CdP2 in I4122 was studied in r2SCANh, where its calculated bandgap equals 1.50 eV. Experiment gives CdP2 (phase not stated) a band gap of 2.02 eV.
Within DFT (LDA), ScInTe2 in C2/m is found to have an atomic volume of 28.3 Å³/atom.
InTi in P4/mmm (constrained to the TiAl lattice) was studied in r2SCAN+SOC, where its basal-plane resistivity scaling figure of merit (ρ_0λ) equals 9.631 10⁻¹⁶ Ω m² and its ρ × λ parallel to the c axis equals 14.74 10⁻¹⁶ Ω m².
Within rVV10, Te2O3F2 in P-1 (+2% biaxial strain in the (001) plane) (remark: without LO-TO splitting) is found to have a maximum zone-center phonon frequency (no LO-TO splitting) of 666 cm⁻¹.
Heusler Co2MnGa in Fm-3m (+0.8% uniaxial strain along [110]) was studied in DFT-PBEsol, where its lowest zone-center optical phonon frequency (negative if imaginary) equals 228.4 cm⁻¹.
Ta in Im-3m (-1.5% biaxial strain in the (111) plane) was studied in DFT-r2SCAN, where its density of states within about 0.2 eV of the Fermi energy equals 1.284 states/eV per atom, its mean magnitude of the group velocity on the Fermi surface equals 6.115 10⁵ m/s, its orientationally averaged unscreened plasma frequency equals 8.969 eV, its ab-plane unscreened plasma frequency equals 8.966 eV, its c-axis Drude plasma frequency equals 8.974 eV and its direction-averaged ρλ equals 4.269 10⁻¹⁶ Ω m². Measurements on unstrained Ta (Im-3m) find a plasma energy of 6.2 eV and a plasma energy of 7.2 eV (295 K, Drude fit).
Al2Cu2Pt in Cm was studied in DFT-r2SCAN, where its resistivity ρ at 300 K equals 10.8 micro-ohm cm.
Within DFT-r2SCAN, Cr2MnSe4 in P-1 ((001)-plane biaxial strain: -3%) is found to have a total magnetic moment per atom of 0.00 μB/atom.
MgSeTe4Zn4 in Imm2 (uniaxial [001] strain of +2.4%, laterally clamped) was studied in DFT-PBEsol (remark: without LO-TO splitting), where its maximum zone-center phonon frequency (no LO-TO splitting) equals 293 cm⁻¹.
Within LC-ωPBE, NaS in C2/m is found to have a calculated minimum vertical band gap of 7.963 eV.
Within PET-OMAD-S+D3(BJ) (machine-learned potential), GaIn3Se4 in R3m ((0001)-plane biaxial strain: +3%) is found to have a lowest zone-center optical phonon frequency (negative if imaginary) of 24.68 cm⁻¹.
Within evGW0@PBEsol, Br6CsLiTe in P312 is found to have a calculated bandgap of 4.53 eV.
AgBa2Zn3 in R-3m was studied in DFT-r2SCAN, where its density of states within about 0.2 eV of the Fermi energy equals 0.805 states/eV per atom, its orientationally averaged unscreened plasma frequency equals 4.310 eV, its ab-plane unscreened plasma frequency equals 4.500 eV, its c-axis Drude plasma frequency equals 3.901 eV, its direction-averaged ρλ equals 12.54 10⁻¹⁶ Ω m² and its basal-plane resistivity scaling figure of merit (ρ_0λ) equals 11.41 10⁻¹⁶ Ω m².
Mg2SeTe in R-3m (pressure: 2 GPa) was studied in AM05, where its calculated minimum vertical band gap equals 1.402 eV.
Sc2Si in P63/mmc was studied in DFT-r2SCAN, where its lowest zone-center optical phonon frequency (negative if imaginary) equals 147.6 cm⁻¹.
Within DFT-r2SCAN, Ag2AuIn in P4/mmm is found to have a density of states within about 0.4 eV of the Fermi energy of 0.287 states/eV per atom and a largest normal-mode wavenumber at the simulation cell's Brillouin-zone center of 155.9 cm⁻¹.
Pd2Pt in I4/mmm was studied in PET-OMAD-S (machine-learned potential), where its C44 equals 68.42 GPa, its Poisson's ratio (Hill) equals 0.400, its polycrystalline P-wave velocity equals 4.332 km/s, its isotropic aggregate V_S equals 1.769 km/s and its Debye temperature Θ_D from the average sound velocity equals 243.7 K.
Within DFT-r2SCAN, BeBi4Ge2Zn in I-4 is found to have an atomic volume of 29.8 Å³/atom.
SSeSnSr in Pmm2 was studied in DFT-PBEsol, where its atomic volume equals 27.2 Å³/atom.
Within DFT-r2SCAN, SrBiAsO6 in P312 is found to have a mean high-frequency relative permittivity of 3.820, an isotropically averaged refractive index n(λ → ∞) of 1.954 and a birefringence (n_e − n_o) of -0.320.
Within DFT (LDA), Ga2S4Sb in I4/m is found to have an E_form of -0.51 eV atom⁻¹.
K3TeO4Cl in P-43m was studied in HSE06+BSE, where its E_b (lowest direct exciton) equals 2.929 eV and its optical gap (lowest bright exciton) equals 3.297 eV.
Within GFN1-xTB (tight binding), CGe3 in P-4m2 is found to have a K_0 of 96 GPa.
Within DFT-HSE06, Mo2NbIr in P42/mmc is found to have a calculated bandgap of 0.00 eV.
Within DFT-PBEsol, SrLaAg2Bi2 in P-3m1 is found to have a K_0 of 48 GPa.
Within DFT (LDA), CsCl-type InLa is found to have a density of states within about 0.2 eV of the Fermi energy of 0.574 states/eV per atom and a mean magnitude of the group velocity on the Fermi surface of 3.236 10⁵ m/s.
Within PET-OMat-S (machine-learned potential), Zr8LiPdAg2 in I4/mmm is found to have a K_0 of 89 GPa.
Gd3SeTe2 in P-3m1 was studied in DFT-HSE06 (remark: not the ground state), where its C13 equals 57.43 GPa, its C33 equals 87.35 GPa, its C44 equals 56.10 GPa, its highest spin moment of any atom equals 7.260 μB, its Poisson's ratio (Hill) equals 0.304 and its polycrystalline P-wave velocity equals 3.676 km/s.
Cd2InN4P in Pmn21 was studied in SOGGA11-X, where its calculated minimum vertical band gap equals 3.359 eV.
Within DFT-r2SCAN, BGa2InP3Sb in Amm2 is found to have an orientationally averaged effective hole mass (harmonic average) of 0.192 m₀, a largest normal-mode wavenumber at the simulation cell's Brillouin-zone center of 600.5 cm⁻¹ and a mixing energy relative to In3BP3Sb and Ga3BP3Sb in the Amm2 structure of 0.511 meV per atom.
Within DFT-r2SCAN, Cu2TaW in P-6m2 is found to have an atomic volume of 14.6 Å³/atom.
Within DFT (LDA), O4Sn2Ti in P-3m1 is found to have an atomic volume of 16.1 Å³/atom.